Simulation summary

Compound	Space group	System	Theory	Remark	net spin moment [μB/atom]	expt.
FeCoNi	I4mm	under 4 GPa	DFT (PBE)	-	1.62	Fe0.333Co0.333Ni0.333 (alloy, Fm-3m) at ambient pressure: saturation moment per atom = 1.702 μB (5 K, SQUID magnetometry)
O3-NaCrO2	R-3m	at 5 GPa	SCAN	-	0.75	-
LuCrO3	Pnma	-	AM05	not the ground state	0.60	-
ZrVSe2Te2	Pm	-	PBE+D3(BJ)	-	0.21	-
half-Heusler MnPtSn	F-43m	under 12 GPa	DFT (PBE)	-	1.12	MnPtSn (C1b, F-43m) at ambient pressure: saturation moment per atom = 1.14 μB
FeCr2S4	Fd-3m	+2.4% uniaxial strain along [110]	hybrid DFT (HSE06)	-	0.29	FeCr2S4 (Fd-3m): net moment = 0.269 μB/atom (at 4.2 K, by magnetometry, on a single crystal)
Sr2RuSnO6	No. 87	(001) plane strained biaxially by +1.6%, remaining dimensions unchanged	DFT (PBEsol)	-	0.20	-
Ca<sub>3</sub>CoCrO<sub>6</sub>	R-3c	-	PBE+U	-	0.09	-